Within MACE-MPA-0 (machine-learned potential), InFeNiO4 in R3m is found to have a mean atomic volume of 12 Å^3/atom. Within DFT-PBE, La₂AgCuGe₄ in P4̄m2, #115 is found to have a mean atomic volume of 23 Å^3/atom. sphalerite (ZnS) (-3.6% equibiaxial strain in (001), other strain components zero) was studied in PET-OMat-S (machine-learned potential), where its softest optical mode frequency at q = 0 (negative if unstable) equals 293.5 cm-1. HfMoTiN₃ in Imm2, #44 (+2% equibiaxial strain in (001)) was studied in DFT-PBE, where its mean atomic volume equals 11 Å^3/atom. corundum-type In2O3 in R-3c (+3% biaxial strain in the (0001) plane, other dimensions held) was studied in DFT-PBEsol, where its mean distance to the closest neighbouring atom equals 2.183 Å, its smallest first-neighbour distance of oxygen equals 2.183 Å and its maximum first-shell bond length around oxygen equals 2.301 Å. Within DFT-PBE, CsLuMn₂O₆ in P6̄m2, #187 (P = 3 GPa) is found to have a lattice parameter along the a axis of 5.512 Å, a lattice parameter c of 4.821 Å, a mass density of 6.725 g/cm^3, a mean distance to the closest neighbouring atom of 2.077 Å, a smallest first-neighbour distance of oxygen of 1.900 Å and a maximum first-shell bond length around oxygen of 1.917 Å. NiRu in P4/mmm, #123 (in the NiFe lattice) was studied in MACE-MPA-0 (machine-learned potential), where its B_0 equals 495 GPa. Within PBE+D3(BJ), PbSb₂Nb₂O₉ in I4/mmm, #139 is found to have a mass density of 7.056 g/cm^3, a mean distance to the closest neighbouring atom of 2.094 Å, a lattice parameter along the a axis of 3.898 Å, a lattice parameter c of 24.18 Å and an avg. NN distance at the Sb site (4 neighbors) of 2.255 Å. InAl₂N₃ in Cmc2₁, #36 was studied in PBE+D2, where its calculated electronic band gap equals 1.6 eV. Within MACE-MPA-0 (machine-learned potential), Al₂TaNbO₈ in Immm, #71 is found to have a Hill shear modulus of 106.2 GPa, an aggregate Young's modulus Y (VRH) of 270.4 GPa, a Poisson's ratio ν_H in the Hill approximation of 0.274, an aggregate compressional wave velocity V_P of 7.589 km/s, an aggregate shear-wave velocity V_S of 4.236 km/s and an elastic-constant Debye temperature T_D of 638.0 K. Within MS2, ScTaO₄ in P2₁/c, #14 (in the YTaO₄ lattice) is found to have a reciprocal of the direction-averaged inverse hole effective mass of 2.626 m_e. Ga₃AlAs₃Sb in Cm, #8 was studied in DFT (r2SCAN), where its lattice parameter along the a axis equals 13.58 Å, its b equals 4.095 Å, its lattice parameter c equals 7.093 Å, its mass density equals 4.980 g/cm^3, its mean distance to the closest neighbouring atom equals 2.476 Å and its cell angle beta (conventional cell) equals 100.0 °. LaNiO3 in Pm-3m (at 2 GPa) was studied in DFT-PBE, where its lattice parameter along the a axis equals 3.821 Å, its mass density equals 7.308 g/cm^3 and its mean distance to the closest neighbouring atom equals 2.069 Å. Experimentally, LaNiO3 (rhombohedral, R-3c) at ambient pressure has a density of 7.219 g/cm³. Within PET-OMat-S (machine-learned potential), PdPt2Co3O6 in C2/m (at 4 GPa) is found to have a mean atomic volume of 10 Å^3/atom. CeZn₅ in P6/mmm, #191 (-1.2% equibiaxial strain in (112̄0)) was studied in DFT-PBEsol, where its calculated electronic band gap equals 0.0 eV. GeSi₇ in Amm2, #38 (uniaxial strain ε = -0.5% along [001]) was studied in DFT-PBEsol, where its calculated electronic band gap equals 0.4 eV. ZrCo₃P₂ in P6/mmm, #191 was studied in DFT-PBE, where its density of electronic states g(E) within roughly 0.2 eV on either side of the Fermi level equals 0.877 states/eV per atom, its spin polarization around the Fermi energy equals 30.87 % and its largest single-site spin moment (m_max) equals 0.302 μ_B. Within PET-OMAD-S (machine-learned potential), HgS in P3₁21, #152 is found to have a mean atomic volume of 20 Å^3/atom. Experimentally, it has a volume of 23.55 Å³/atom (diffraction). Al2InGaO6 in P-3m1 (+0.8% biaxial strain in the (0001) plane) was studied in DFT-PBE, where its mean atomic volume equals 11 Å^3/atom. HgSiBi₂ in P3m1, #156 (in the CdSiBi₂ lattice) was studied in DFT-PBEsol, where its density of electronic states g(E) within roughly 0.2 eV on either side of the Fermi level equals 0.513 states/eV per atom and its average Fermi velocity equals 4.636 10⁵ m/s. AuGaAlP₃ in P3m1, #156 was studied in DFT-PBE, where its formation energy per atom equals -0.2 eV/atom. Within DFT-PBE, LuBiAl₂O₆ in R3, #146 is found to have a m_e* of 0.46 m_e. Within DFT-PBE, HfZrGeSiO₈ in I4̄, #82 is found to have a formation energy per atom of -2.8 eV/atom. Within DFT-PBEsol, Cd₂Ta₂O₇ in Fd3̄m, #227 (uniaxial strain ε = +3% along [110]) is found to have a mass density of 8.155 g/cm^3, a mean distance to the closest neighbouring atom of 2.047 Å, a smallest first-neighbour distance of cadmium of 2.240 Å, a maximum first-shell bond length around cadmium of 2.283 Å and a mean transverse normal strain of -0.799 %. Within hybrid DFT (HSE06), a sheet of BiSbTe₃ is found to have an electron affinity of 4.4 eV. Within DFT (LDA), Si₃C in P3̄m1, #164 is found to have a mass density of 2.502 g/cm^3, a mean distance to the closest neighbouring atom of 2.066 Å, a lattice parameter along the a axis of 3.551 Å, a lattice parameter c of 11.70 Å and an average distance from the Si site to its first coordination shell of 2.231 Å. ZrTiGe₂ in Pmma, #51 (under +4.5% shear between [010] and [001]) was studied in DFT-PBEsol, where its density of electronic states g(E) within roughly 0.2 eV on either side of the Fermi level equals 0.493 states/eV per atom, its E(ε) − E(0) equals 3.671 meV/atom and its shear stress component equals 1.419 GPa. FeCo₃ in P4/mmm, #123 (+2% equibiaxial strain in (001)) was studied in DFT (r2SCAN), where its density of electronic states g(E) within roughly 0.2 eV on either side of the Fermi level equals 0.776 states/eV per atom, its average Fermi velocity equals 4.090 10⁵ m/s, its spin polarization around the Fermi energy equals -68.62 % and its largest single-site spin moment (m_max) equals 2.836 μ_B. Na₂O₆BrCl in Cm, #8 was studied in DFT-PBE, where its mean atomic volume equals 16 Å^3/atom. Co₂NiPt in I4/mmm, #139 was studied in rSCAN, where its density of electronic states g(E) within roughly 0.2 eV on either side of the Fermi level equals 0.774 states/eV per atom, its average Fermi velocity equals 4.106 10⁵ m/s, its spin polarization around the Fermi energy equals -63.52 % and its largest single-site spin moment (m_max) equals 2.054 μ_B. HfZr₂VN₂ in Amm2, #38 was studied in SevenNet-l3i5 (machine-learned potential), where its softest optical mode frequency at q = 0 (negative if unstable) equals 27.27 cm-1. Ge2ZrTiO6 in P4mm was studied in DFT (LDA), where its m_e* equals 0.44 m_e.